At the an index that was given by hand level, 9R Li (R3̄m, no. 166) (gap: HSE06, wavelength: 193, period: 100, width: 30, height: 150) (remark: with an index that was given by hand) shows a wire-grid polarizer extinction ratio at 193 nm of -15.9 dB, a TM transmittance of the wire-grid polarizer at 193 nm of 2 %, a film RI at 193 nm of 0.30 and a thin-film extinction coefficient (k) at λ = 193 nm of 0.49.

At the r2SCAN+U+rVV10 level, triclinic MoVFeO₇ (P1̄, no. 2) shows a lowest optical phonon frequency of 58 1/cm.

According to r²SCAN, the (101̄) surface of monoclinic ZrHfO (P2₁/c, no. 14) has an E_surf of 2.04 J/m^2.

At the r²SCAN level, orthorhombic Ti₅Ge₂Sb₂ (Cmce, no. 64) shows a heat of formation of -0.67 eV/atom.

According to r2SCAN+rVV10, monoclinic MoCa₃O₆ (P2₁/c, no. 14) has a heat of formation of -3.00 eV/atom.

At the HSE level, Föppl-structure Li₂O₂ (remark: without LO-TO splitting) shows a highest-frequency Γ mode without LO–TO splitting of 908 1/cm. In the lab, it shows a highest zone-centre phonon of 790 cm⁻¹ (powder, Raman).

According to vdW-DF3-opt2, LiNbO3-type TiZnO₃ has a V/N of 10.3 A^3/atom.

According to r²SCAN, the (110) surface of orthorhombic Si₂BP (Pna2₁, no. 33) has an E_surf of 1.43 J/m^2.